Task: estimate the r2SCAN result for Ba2LaZrO6 [C2/m, no. 12] (uniaxial ε_[010] = -2.4%, ε⊥ = 0).
Answer: lowest optical-branch frequency at the BZ center (negative for an imaginary mode) 76.31 cm-1

Q: What does PET-OMAD-S (machine-learned potential) give for AgZnVS2O2 [C2, no. 5]?
A: The K0 is 29 GPa.

Q: What does PBEsol give for SrLaAsS [R3m, no. 160]?
A: The K0 is 58 GPa.

Q: What does HSE06 give for tetragonal SRO [I4/mcm, no. 140] (-1% (110) biaxial strain)?
A: The cell volume per atom is 11.8 Å³ per atom.
In the lab, unstrained SrRuO3 (Pnma) shows a volume of 12.08 Å³/atom (diffraction).

Q: What does PBE0 give for Na2YScSeS3 [Pm, no. 6]?
A: The computed VBM–CBM gap is 3.46 eV.

Q: What does PBEsol give for Al2NP [P3m1, no. 156] (-0.8% (11-20) biaxial strain) (remark: without LO-TO splitting)?
A: The ω_max(Γ) is 654 cm-1.

Q: What does HSE06 give for CaRh2C2 [Fddd, no. 70]?
A: The computed VBM–CBM gap is 0.00 eV.

Q: What does r2SCAN give for CuCd [Pnma, no. 62] (remark: without LO-TO splitting)?
A: The ω_max(Γ) is 185 cm-1.

Q: What does vdW-DF3-opt1 give for Cs3Au2Br [Immm, no. 71]?
A: The lowest optical-branch frequency at the BZ center (negative for an imaginary mode) is 23.21 cm-1.

Task: estimate the PBEsol result for ordered Ga0.5Al0.5N [Cm, no. 8].
Answer: cell volume per atom 10.9 Å³ per atom

Q: What does PET-MAD-S 1.6 (machine-learned potential) give for MgZr2O5 [Cmcm]?
A: The K0 is 151 GPa.

Task: estimate the r2SCAN+SOC result for Fe3Ir [Pm-3n, no. 223].
Answer: DOS near EF (about ±0.2 eV) 0.501 states/eV per atom, maximum local spin moment 2.923 Bohr magnetons and magnitude of the largest atomic orbital magnetic moment 0.087 Bohr magnetons

Q: What does LDA give for ordered Y2In1.5Ga0.5Se [Pm, no. 6] (under uniaxial strain of +0.8% in the [010] direction)?
A: The DOS near EF (about ±0.2 eV) is 0.239 states/eV per atom.

Task: estimate the PBEsol result for Li3BrCl2 [Imm2, no. 44].
Answer: computed VBM–CBM gap 5.10 eV

Task: estimate the r2SCAN+D3(BJ)-ATM result for ordered In0.25Ga0.5Al0.25As [Amm2, no. 38].
Answer: heat of formation -0.45 eV per atom

Task: estimate the TPSS result for RhZnSn [F-43m, no. 216].
Answer: computed VBM–CBM gap 0.00 eV

Q: What does r2SCAN give for CsNa2InCl6 [R3]?
A: The electron band mass is 0.82 m_0.

Task: estimate the HSE06 result for AgNi2VS4 [P-42m, no. 111] (under uniaxial strain of +1.2% in the [110] direction).
Answer: cell volume per atom 22.2 Å³ per atom

Q: What does OFR2 give for AgRu7 [P4/mmm, no. 123]?
A: The cell volume per atom is 13.9 Å³ per atom.

Q: What does PBEsol+DMFT give for α-bismuth ferrite ((0001) plane strained biaxially by -3%, remaining dimensions unchanged)?
A: The maximum dynamically screened moment of a d shell in the paramagnetic state is 4.654 Bohr magnetons and the largest instantaneous d-shell moment m_inst is 4.685 Bohr magnetons.

Task: estimate the PET-OMat-S (machine-learned potential) result for antiperovskite Ti3InN (-1% (001) biaxial strain).
Answer: lowest optical-branch frequency at the BZ center (negative for an imaginary mode) 160.9 cm-1

Task: estimate the HSE06 result for Ba3Fe2PbSe9 [P-3m1, no. 164].
Answer: heat of formation -0.94 eV per atom

Q: What does PBEsol give for ordered Sr2.5Ca0.5Ag2Zn [C2/m, no. 12]?
A: The longitudinal wave velocity of the polycrystalline aggregate is 3.219 km s⁻¹, the transverse sound velocity vt of the polycrystalline aggregate is 1.753 km s⁻¹ and the Debye temperature from elastic constants is 192.9 K.

Q: What does HSE06 give for V5Pb [Cmmm]?
A: The cell volume per atom is 14.6 Å³ per atom.